{"compound": "powellite (CaMoO₄)", "system": "at 8 GPa", "method": "DD-r²SCANH", "theoretical minimum direct band gap [eV]": 5.947, "experiment": "CaMoO4 (I41/a) at ambient pressure: band gap 3.87 eV (powder, optical band gap)"}
{"compound": "La₃TaS₇", "space_group": "Cmcm, #63", "method": "hybrid DFT (HSE06)", "theoretical minimum direct band gap [eV]": 2.074}
{"compound": "C₇H₃F₂N", "space_group": "P2₁/m, #11", "system": "at 4 GPa", "method": "DSH", "theoretical minimum direct band gap [eV]": 5.682}
{"compound": "Ag2LiSbSe4", "space_group": "I-42m", "method": "HSEsol", "theoretical minimum direct band gap [eV]": 1.029, "directional harmonic mean hole mass ⟨1/m_h*⟩⁻¹ [mₑ]": 0.327}
{"compound": "face-centered cubic Ar", "method": "HISS", "theoretical minimum direct band gap [eV]": 11.04, "directional harmonic mean hole mass ⟨1/m_h*⟩⁻¹ [mₑ]": 3.595, "experiment": "band gap 14.2 eV (exciton series limit in absorption and reflection)"}
{"compound": "Bi₂GeO₅", "space_group": "Cmc2₁, #36", "method": "DFT (r2SCAN)", "theoretical minimum direct band gap [eV]": 3.082, "experiment": "Bi2GeO5 (orthorhombic, Cmc21): optical gap 3.35 eV (powder, nanostructure, from absorption edge near 370 nm, nanosheet microflowers, UV-vis diffuse reflectance)"}
{"compound": "SnCd₃STe₃", "space_group": "P3m1, #156", "method": "hybrid DFT (HSE06)", "theoretical minimum direct band gap [eV]": 1.755}
{"compound": "PbHgSe₂", "space_group": "P3m1, #156", "method": "PBE0", "theoretical minimum direct band gap [eV]": 1.720}
{"compound": "Zr3Si2GeN8", "space_group": "Cm", "system": "at 10 GPa", "method": "hybrid DFT (HSE06)", "theoretical minimum direct band gap [eV]": 1.541, "directional harmonic mean hole mass ⟨1/m_h*⟩⁻¹ [mₑ]": 0.766}
{"compound": "Li₅HCl₄", "space_group": "I4/mmm, #139", "method": "hybrid DFT (HSE06)", "theoretical minimum direct band gap [eV]": 5.894}
{"compound": "CdAlNO", "space_group": "Pmc2₁, #26", "method": "TASK", "theoretical minimum direct band gap [eV]": 2.667}
{"compound": "Ga2PAs", "space_group": "P-4m2", "method": "DFT (r2SCAN)", "theoretical minimum direct band gap [eV]": 1.573, "experiment": "GaP0.5As0.5 (alloy, F-43m): smallest direct gap 2.04 eV (polycrystal, 1e+17 carriers per cm³, 300 K, electroreflectance)"}
{"compound": "C₁₀H₁₀Br₄N₂Pt", "space_group": "C2/m, #12", "system": "+4.5% shear strain between [001] and [010]", "method": "HSE06+D3", "theoretical minimum direct band gap [eV]": 1.786, "total energy per atom referenced to zero strain [meV per atom]": -0.040, "τ [GPa]": 0.019}
{"compound": "AgCuHgGeS₄", "space_group": "I4̄, #82", "system": "-3% uniaxial strain along [100]", "method": "sX-LDA", "theoretical minimum direct band gap [eV]": 1.109}
{"compound": "IrTe6I3", "space_group": "R-3c", "method": "HSE06@PBE", "theoretical minimum direct band gap [eV]": 1.289}
{"compound": "Cs₂PtIClBr₂", "space_group": "Pm, #6", "method": "RS-DDH", "theoretical minimum direct band gap [eV]": 4.414}